| compound | space group | case | experiment | method | remark | result |
|---|---|---|---|---|---|---|
| tetragonal Sr$_{2}$MgAl$_{7}$ intermetallic | P$\bar{4}$m2 | Si replacing Al (Si$_{Al}$) (site 3 of 5), site fraction 1/28 | - | DFT (r2SCAN) | - | average DOS within approximately ±0.4 eV of the Fermi level 0.241 states/eV per atom |
| cubic ZrTaV$_{4}$ intermetallic | F$\bar{4}$3m | neutral vanadium on the Ta site, simulation box of 24 atoms | - | DFT (r2SCAN) | - | average nearest-neighbor outward relaxation at the defect site -0.016 Å; maximum host-atom displacement 0.018 Å |
| orthorhombic barium tin sulfide BaSnS$_{3}$ | Pnma | - | - | DFT-PBEsol | - | average volume per atom 23.9 A^3/atom |
| monoclinic titanium tin oxide Ti$_{3}$Sn$_{5}$O$_{16}$ | C2 | - | - | hybrid DFT (HSE06) | - | average distance from Ti to its 6 nearest neighbors 1.991 Å; average distance from Sn to its 6 nearest neighbors 2.060 Å |
| triclinic ordered Cd$_{0.25}$Hg$_{0.125}$Zn$_{0.625}$S | P1 | neutral vacancy on the Zn sublattice (V$_{Zn}$) (site 4 of 5), 32 atoms per supercell, pure elements as reference | - | DFT (LDA) | doubtful: it includes the strain energy of another functional's geometry | formation energy E$_{f}$ 4.21 eV |
| cubic zinc peroxide | - | Ir replacing Zn (Ir$_{Zn}$), site fraction 1/8 | ZnO2 (Pa-3): band gap 4.6 eV (nanostructure, optical absorption) | r²SCAN+rVV10 | - | calculated maximum bandgap in the neighbourhood of the Fermi energy 0.677 eV; calculated ε(lowest unoccupied) − ε(highest occupied) 0.000 eV |
| (10$\bar{1}$0)-oriented rhombohedral calcium carbide CaC$_{6}$ surface | R$\bar{3}$m | slab thickness = 5.0 Å | - | r²SCAN+D3(BJ) | - | surface energy 2.75 J/m2 |
| orthorhombic trimanganese silicide | Pmmn | - | Mn3Si (DO3, Fm-3m): ordered moment 1.7 μB (for Mn, B site, neutron diffraction) | DFT (r2SCAN) | doubtful: two programs disagree under PBEsol | average DOS within approximately ±0.4 eV of the Fermi level 0.734 states/eV per atom; spin polarisation of the electronic states near the Fermi level -4.89 %; highest spin moment of any atom 3.137 μ_B |